Computed values

r²SCAN+U gives Re8Mn7Sr10O44 (P-3) (remark: the magnetic order is undecided) a maximum on-site magnetic moment of 4.16 μ_B, a μ_0M of 0.16 T and an unsigned degree of spin polarisation at E_F of 100 %.
DFT (r2SCAN) gives CoUAs2 (P4/nmm) (remark: the magnetic order is undecided) a maximum on-site magnetic moment of 2.00 μ_B, a μ_0M of 0.09 T, an unsigned degree of spin polarisation at E_F of 49 % and an energy advantage of parallel spin alignment over the best alternative arrangement of -122 meV per magnetic atom. Measurements on it find a net moment of 0.45 μB/atom (roughly).
DFT (PBE) gives CoCrB2 (Pmc21) a maximum on-site magnetic moment of 0.54 μ_B, a μ_0M of 0.00 T, an unsigned degree of spin polarisation at E_F of 0.0 % and an energy advantage of parallel spin alignment over the best alternative arrangement of -5.3 meV per magnetic atom.
DFT (r2SCAN) gives Sn3Pt2Mn3Li (Imm2) a maximum on-site magnetic moment of 4.10 μ_B, a μ_0M of 0.77 T, an unsigned degree of spin polarisation at E_F of 3 % and an energy advantage of parallel spin alignment over the best alternative arrangement of 70 meV per magnetic atom.
DFT (r2SCAN) predicts that OsNa2SbO6 (P21/c) has a maximum on-site magnetic moment of 1.11 μ_B, a μ_0M of 0.00 T and an energy advantage of parallel spin alignment over the best alternative arrangement of -293 meV per magnetic atom.
DFT (r2SCAN) gives Mn3Li4O8 (F222) a maximum on-site magnetic moment of 2.45 μ_B, a μ_0M of 0.00 T and an energy advantage of parallel spin alignment over the best alternative arrangement of -1 meV per magnetic atom.
r²SCAN+U predicts that NbMnBa3O7 (I4mm) (remark: the magnetic order is undecided) has a maximum on-site magnetic moment of 3.54 μ_B, a μ_0M of 0.26 T, an unsigned degree of spin polarisation at E_F of 89 % and an energy advantage of parallel spin alignment over the best alternative arrangement of 0.0 meV per magnetic atom.
DFT (r2SCAN) predicts that MnTc2B3 (Cmcm) has a maximum on-site magnetic moment of 2.72 μ_B, a μ_0M of 0.00 T, an unsigned degree of spin polarisation at E_F of 0.0 % and an energy advantage of parallel spin alignment over the best alternative arrangement of -40 meV per magnetic atom.
r²SCAN+rVV10 predicts that FeSb2 (Pnnm) has a maximum on-site magnetic moment of 1.50 μ_B, a μ_0M of 0.23 T, an unsigned degree of spin polarisation at E_F of 60 % and an energy advantage of parallel spin alignment over the best alternative arrangement of 3 meV per magnetic atom.
DFT (r2SCAN) predicts that CrK4Se2Cl3 (R-3m) (remark: the magnetic order is undecided) has a maximum on-site magnetic moment of 3.16 μ_B, a μ_0M of 0.13 T and an energy advantage of parallel spin alignment over the best alternative arrangement of 0.0 meV per magnetic atom.
DFT (PBE) predicts that U2BaPo6 (Immm) has a maximum on-site magnetic moment of 2.42 μ_B, a μ_0M of 0.00 T, an unsigned degree of spin polarisation at E_F of 0.0 % and an energy advantage of parallel spin alignment over the best alternative arrangement of -6 meV per magnetic atom.
r²SCAN+rVV10 predicts that VNi3P (P4/nmm) (remark: the magnetic order is undecided) has a maximum on-site magnetic moment of 0.40 μ_B, a μ_0M of 0.24 T, an unsigned degree of spin polarisation at E_F of 11 % and an energy advantage of parallel spin alignment over the best alternative arrangement of 1 meV per magnetic atom.
DFT (r2SCAN) gives FeZr3 (C2/m) a maximum on-site magnetic moment of 1.71 μ_B, a μ_0M of 0.00 T, an unsigned degree of spin polarisation at E_F of 0.0 % and an energy advantage of parallel spin alignment over the best alternative arrangement of -18 meV per magnetic atom.
DFT (r2SCAN) predicts that Na5NiO2S (P4/mmm) has a maximum on-site magnetic moment of 0.84 μ_B, a μ_0M of 0.00 T and an energy advantage of parallel spin alignment over the best alternative arrangement of -1 meV per magnetic atom.
vdW-DF3-opt2 predicts that PdKO (Cmme) (remark: the magnetic order is undecided) has a maximum on-site magnetic moment of 0.07 μ_B, a μ_0M of 0.04 T, an unsigned degree of spin polarisation at E_F of 39 % and an energy advantage of parallel spin alignment over the best alternative arrangement of 2 meV per magnetic atom.
DFT (r2SCAN) gives NbAlEuNaO6 (Cm) a maximum on-site magnetic moment of 6.01 μ_B and an unsigned degree of spin polarisation at E_F of 99 %.
DFT (r2SCAN) gives CrMnY2O6 (P21/c) (remark: the magnetic order is undecided) a maximum on-site magnetic moment of 3.21 μ_B, a μ_0M of 0.00 T and an energy advantage of parallel spin alignment over the best alternative arrangement of -13 meV per magnetic atom.
r²SCAN+U predicts that TiNiO2F2 (I41md) has a maximum on-site magnetic moment of 1.73 μ_B, a μ_0M of 0.00 T and an energy advantage of parallel spin alignment over the best alternative arrangement of -3.8 meV per magnetic atom.
DFT (PBEsol) predicts that Ni2CoY (R-3m) has a maximum on-site magnetic moment of 1.35 μ_B, a μ_0M of 0.30 T, an unsigned degree of spin polarisation at E_F of 45 % and an energy advantage of parallel spin alignment over the best alternative arrangement of 41 meV per magnetic atom.
DFT (r2SCAN) predicts that OsReO4 (P21212) has a maximum on-site magnetic moment of 0.28 μ_B, a μ_0M of 0.00 T, an unsigned degree of spin polarisation at E_F of 0.0 % and an energy advantage of parallel spin alignment over the best alternative arrangement of -24 meV per magnetic atom.
DFT (r2SCAN) predicts that Co3Fe (P4/mmm) has a maximum on-site magnetic moment of 3.03 μ_B, a μ_0M of 2.23 T, an unsigned degree of spin polarisation at E_F of 58 % and an energy advantage of parallel spin alignment over the best alternative arrangement of 106 meV per magnetic atom.
DFT (PBE) gives CoCrScB6 (Pmma) a maximum on-site magnetic moment of 1.07 μ_B, a μ_0M of 0.00 T, an unsigned degree of spin polarisation at E_F of 0.0 % and an energy advantage of parallel spin alignment over the best alternative arrangement of -34 meV per magnetic atom.
r²SCAN+U predicts that FeClF (P42/mmc) has a maximum on-site magnetic moment of 3.35 μ_B, a μ_0M of 0.00 T and an energy advantage of parallel spin alignment over the best alternative arrangement of -27.6 meV per magnetic atom.
r²SCAN+U+rVV10 predicts that MoBrCl2 (R-3c) has a maximum on-site magnetic moment of 2.16 μ_B, a μ_0M of 0.11 T and an energy advantage of parallel spin alignment over the best alternative arrangement of -79 meV per magnetic atom.